Calculations on Na3AgIn2 (space group Fd-3m) with DFT (PBEsol) yield a unit-cell parameter a of 13.54 angstrom. As measured, it has a = 13.714 Å (diffraction structure determination).
Calculations on Sb substituting for Pb (4-fold site) in PbHfO3 (space group Pbam) (1 in 8) with DFT (PBE) (remark: doubtful: it includes the strain energy of another functional's geometry) yield a substitutional energy of 2.18 eV.
With DFT-LDA, we obtain for Ge3SSeTe (space group P3m1) a volume of 21.7 A^3/atom.
With HSE06@PBE, we obtain for CaCd2As2 (space group P-3m1) a calculated VBM–CBM gap of 0.81 eV.
Calculations on a 2D sheet of TaTe2 (space group P63/mmc) (1 monolayer) with optB88-vdW yield a work function Φ of 3.87 eV.
Calculations on the wurtzite GaP (11-20) surface (5.7 Å thick) with DFT (PBEsol) yield a conduction band minimum below the vacuum level of 4.64 eV. Experimentally, GaP (cubic, F-43m) has an electron affinity of 3.8 eV.
Calculations on the 2H-CuGaO2 (10-10) surface (5.1 Å thick) with DFT (PBEsol) yield an ionization potential (IP) of 4.98 eV.
Calculations on N-site C (site 4 of 4) in MgZnSi2N4 (space group P21) (6.25% C-doped) with PBE0@PBE (remark: doubtful) yield a calculated maximum gap around the Fermi energy of 2.563 eV.